DFT-r2SCAN predicts that a neutral Zn vacancy (V<sub>Zn</sub>) in ordered ZnSe<sub>0.75</sub>S<sub>0.25</sub> (R3m) has a total magnetic moment change ΔM upon vacancy formation of 0.00 Bohr magnetons.

DFT-r2SCAN gives Rb<sub>3</sub>BaIO<sub>6</sub> (R-3c) a density of 4.66 g/cm^3, a signed distance to the hull of all other phases (positive above) of 32 meV per atom and a cohesive energy of the solid of 3.60 eV/atom.

DFT-r2SCAN gives the (021) surface of Ti5Ge4 (Pnma) an electron work function of 4.12 eV.

DFT-r2SCAN gives La<sub>2</sub>ScPdGa (Cmmm) a volume of 26.1 A^3/atom.

HSEsol gives Ba12Zn11Zr2SnS28 (P1) a calculated direct band gap of 1.80 eV and a density of 4.53 g/cm^3.

DFT-r2SCAN gives the (3-1-21) surface of Au2InTe6 (P-31m) an electron work function of 4.93 eV.

DFT-r2SCAN gives RuTeSe (P2<sub>1</sub>3) (temperature: 300, carriers: electrons, doping: 19) an AMSET n-type PF_best/PF_worst at 300 K and the optimal doping for the best axis of 1.0, a peak n-type ZT at 300 K with an assumed lattice thermal conductivity of 0.41, an electron DP constant of 1.1 eV and an AMSET input high-frequency relative permittivity of 16.7.

DFT-r2SCAN gives the (110) lithium tetraselenophosphate surface (Pmn2<sub>1</sub>) a valence band maximum below the vacuum level of 5.77 eV.

r2SCAN+rVV10 gives KMoTe2 (P-1) an enthalpy of formation of -0.51 eV/atom.

DFT-r2SCAN gives SrPd<sub>2</sub>Pt<sub>3</sub> (P6/mmm) an incompressibility of 158 GPa.

DFT-r2SCAN predicts that the (01-14) MgTi<sub>4</sub>C<sub>2</sub>N<sub>3</sub> surface (P3m1) has an E<sub>surf</sub> of 1.60 J/m².

r2SCAN+rVV10 predicts that Lu4C3 (I-43d) has a calculated band-gap energy of 0.72 eV.

DD-RSH-CAM, as a correction to r2SCAN gives the (21-34) Y<sub>3</sub>ScO<sub>6</sub> surface (R-3) (remark: about 0.3 eV less on a face of like energy) an IP (DD-RSH-CAM) of 7.13 eV and a DD-RSH-CAM electron affinity of -0.44 eV.

derived from HSE06, and from the study of a defect (r2SCAN, against HSE06's band edges) gives a H interstitial defect (H<sub>i</sub>) in hafnium silicate (I4<sub>1</sub>/amd) an E<sub>form</sub>(H⁺) at the H donor level of 2.78 eV.

DFT-r2SCAN gives MnNi12Ga2Sb (I4/mmm) a volume of 11.5 A^3/atom.

HSE06+D3 gives Hg<sub>2</sub>CdGa<sub>2</sub>Sn<sub>6</sub>I<sub>14</sub>Br<sub>2</sub>Cl<sub>8</sub> (P-1) a volume of 34.5 A^3/atom.

r2SCAN+rVV10 gives Zn<sub>2</sub>SnSe<sub>4</sub> (I-4) a magnetic moment of 0.00 μB/atom.

r2SCAN+rVV10 predicts that NaSrCu<sub>2</sub>ScTiS<sub>6</sub> (P2<sub>1</sub>) has an enthalpy of formation of -1.56 eV/atom.

G0W0 with spin-orbit coupling predicts that YSb<sub>3</sub>Te<sub>6</sub> (P2<sub>1</sub>/m) has a calculated band-gap energy of 0.62 eV.

DFT-r2SCAN gives a neutral O vacancy (V<sub>O</sub>) in PtTi<sub>15</sub>O<sub>32</sub> (Fmmm) a total magnetic moment change ΔM upon vacancy formation of 0.00 Bohr magnetons.

When Ca3AuN (Pm-3m) is measured, the volume is 22.42 Å³/atom (diffraction). DFT-r2SCAN gives Ca₃AuN (Pm3̄m) a volume of 22.2 A^3/atom.

DFT-r2SCAN gives Mn<sub>13</sub>Ge<sub>2</sub> (P-1) an enthalpy of formation of -0.04 eV/atom.

DFT-r2SCAN predicts that YAu4 (I4/m) has a magnetic moment of 0.00 μB/atom.

DFT-r2SCAN gives the (001) surface of Ba4PtCu3 (Amm2) an E<sub>surf</sub> of 0.23 J/m².

DFT-r2SCAN gives TiV<sub>2</sub>Tc<sub>2</sub>Co (Cmmm) a magnetic moment of 0.19 μB/atom.

DFT-r2SCAN gives Na2GaTeO4F3 (Imma) a G of 60 GPa and a modulus of elasticity of 152 GPa.

DFT-r2SCAN predicts that MoFe<sub>7</sub>As<sub>16</sub> (P2/m) (remark: the magnetic order is undecided) has a highest magnetic moment on any atom of 1.82 Bohr magnetons, a volume magnetization μ<sub>0M</sub> of 0.00 T and an abs(P(E<sub>F</sub>)) of 0.00 %.

DFT-r2SCAN gives Ca<sub>6</sub>ZrO<sub>8</sub> (Fmmm) an enthalpy of formation of -3.30 eV/atom.

r2SCAN+rVV10 gives Nd<sub>5</sub>Zn<sub>4</sub>Cl<sub>2</sub> (I4/mmm) a G of 23 GPa and a modulus of elasticity of 61 GPa.

DFT-PBEsol predicts that TlGa<sub>26</sub>SbAs<sub>26</sub> (F-43m) has a volume of 23.1 A^3/atom.

DFT-r2SCAN predicts that Na2CeO3 (C2/c) has an enthalpy of formation of -2.67 eV/atom.

DFT-r2SCAN gives Ba<sub>3</sub>MoN<sub>4</sub> (Pbca) an incompressibility of 50 GPa.